Computed values

Within vdW-DF-cx, TiNb3Co4Ni2Al2 (space group Cm, no. 8) (remark: doubtful: it includes the strain energy of another functional's geometry) is found to have an energy of formation of -0.30 eV/atom.
Ti4GaSiC2 (space group P-6m2, no. 187) was studied in LDA, where its energy of formation equals -0.87 eV/atom.
scheelite-type CaMoO4 (space group I41/a) (+1% uniaxial strain along [001]) was studied in r²SCAN, where its volume equals 13.0 Å³/atom. Experimentally, unstrained CaMoO4 (I41/a) has a volume of 12.98 Å³/atom (diffraction).
Sn5S4Te (space group R-3m, no. 166) was studied in PET-OMat-S (machine-learned potential), where its shear modulus (Hill average) equals 23.55 GPa, its Young's modulus (Hill average) equals 61.43 GPa, its elastic constant C11 equals 83.54 GPa, its elastic constant C12 equals 32.16 GPa, its elastic constant C13 equals 43.37 GPa and its elastic constant C33 equals 66.25 GPa.
Co2RuSi2 (space group I4/mmm, no. 139) ((001) biaxial strain, ε∥ = +2%, ε⊥ = 0) was studied in PBEsol, where its lowest optical phonon at the zone centre (negative if imaginary) equals -49.11 cm⁻¹.
Within PET-OMat-S (machine-learned potential), HfIr2Ga (space group I4/mmm, no. 139) is found to have an elastic constant C44 of 88.83 GPa, a Poisson's ratio (Hill average) of 0.333, a longitudinal speed of sound in a polycrystal of 4.396 km/s, a transverse speed of sound in a polycrystal of 2.199 km/s and an elastic Debye temperature of 292.3 K.
RbAuI2 (space group P63/mmc, no. 194) was studied in PBEsol, where its static permittivity equals 4.0.
Within PET-OMat-S (machine-learned potential), Y6Zn3AlGa2 (space group Immm, no. 71) (+2.4% strain applied along the [001] axis) (remark: without LO-TO splitting) is found to have a top optical phonon of 252 cm-1.
Within LDA, Zr3Rh2AuAl3 (space group P-62m) (remark: doubtful: the average over energy may be far from the value at the Fermi level itself, and can even change the other way) is found to have a density of states within about 0.2 eV of the Fermi level of 0.390 states/eV per atom.
Within optB88-vdW, TaAg3 (space group P-6m2, no. 187) (remark: doubtful: it includes the strain energy of another functional's geometry) is found to have an energy of formation of 0.18 eV/atom.
ScPdNi4 (space group F-43m, no. 216) (+1.5% strain applied along the [110] axis) was studied in r²SCAN, where its calculated band gap equals 0.00 eV.
MoPt (space group P21/m) was studied in MS-PBEl, where its density of states within about 0.2 eV of the Fermi level equals 0.816 states/eV per atom.
Ag10PtAu (space group Fmmm, no. 69) ((100) plane strained biaxially by -1.5%) was studied in r²SCAN, where its longest distance from Au to its first shell of neighbours equals 2.915 Å and its strain normal to the (100) plane equals 1.800 %.
Ir2InGe (space group P4/mmm) was studied in r²SCAN, where its density of states within about 0.2 eV of the Fermi level equals 0.248 states/eV per atom and its mean Fermi velocity equals 7.941 10⁵ m/s.
Within r²SCAN, CsTlCaBrI3 (space group Imm2, no. 44) is found to have a volume of 45.6 Å³/atom.
Within HSE06+BSE, AlB4N5 (space group I-4m2, no. 119) is found to have a binding energy of the lowest direct exciton of 0.381 eV and a refractive index at 589 nm with excitons of 2.147.